At the HSE06 level, Sc₈Si₅C (I4̄) shows a volume of 18.6 Å³/atom. According to PBEsol, In₃AlAsP₃ (Pmm2) has a volume of 24.7 Å³/atom. According to HSEsol+SOC, Ir₂Ag₅ (C2/m) has a volume of 16.0 Å³/atom. According to HSE12, GaAl₃N₃Sb (Cm) has a volume of 15.3 Å³/atom. At the BEEF-vdW level, SnGe₅Se₅Te (P3m1) (1.5 GPa) shows a volume of 25.5 Å³/atom. According to HSE06, Ti₂ZnSn (P4/mmm) has a volume of 17.1 Å³/atom. According to PET-OMat-S (machine-learned potential), zircon-type ScVO4 (I41/amd) (at 6 GPa) has a volume of 11.7 Å³/atom. Experimentally, ScVO4 (I41/amd) at ambient pressure has a volume of 11.79 Å³/atom (296 K, diffraction). According to PBEsol, Hf₃TaN₄ (Pmm2) (uniaxially strained by +1.5% along [100]) has a volume of 11.2 Å³/atom. According to PBEsol, K₂O (Pnma) has a volume of 19.8 Å³/atom. In experiments on K2O (Fm-3m), the volume is 22.22 Å³/atom (diffraction). According to PET-OMAD-S (machine-learned potential), Zr2RuIn (P4/mmm) (at 16 GPa) has a volume of 17.4 Å³/atom. At the r²SCAN level, SnSTe (F4̄3m) shows a volume of 29.3 Å³/atom. According to HSE06, Ca₂AuBi (Fm3̄m) (-1.5% isotropic strain within the (001) plane) has a volume of 26.9 Å³/atom. At the WC level, K₃SeH (Pm3̄m) shows a volume of 26.4 Å³/atom. According to r²SCAN, Mn₆FeCoNi₄ (I4/mmm) has a volume of 12.2 Å³/atom. According to r2SCAN+D3(BJ), SrBiAsO6 (P312) (-1.2% biaxial strain in the (0001) plane) has a volume of 13.9 Å³/atom. According to r²SCAN, ZrCoSi (P4/nmm) has a volume of 14.9 Å³/atom. At the HSE06 level, YCo₂P₂ (I4/mmm) (-1.6% isotropic strain within the (100) plane) shows a volume of 13.3 Å³/atom. At the PBEsol level, HgGeF6 (R-3) shows a volume of 13.8 Å³/atom. According to HSE12s, TiRhPt (P63/mmc) has a volume of 14.5 Å³/atom. At the PBEsol level, Ba2PdH4 (I4/mmm) shows a volume of 16.8 Å³/atom. At the PET-OMAD-S (machine-learned potential) level, PtAg₃ (Pm3̄m) (+1% isotropic strain within the (111) plane) shows a volume of 16.2 Å³/atom. According to PBEsol, FePdCu₂ (P4mm) (uniaxially strained by -1% along [100]) has a volume of 12.2 Å³/atom. At the BEEF-vdW level, SrCaAu₂Ga₂ (P3̄m1) shows a volume of 24.4 Å³/atom. At the rVV10 level, HfSn₂Te₆ (P3̄m1) shows a volume of 32.8 Å³/atom.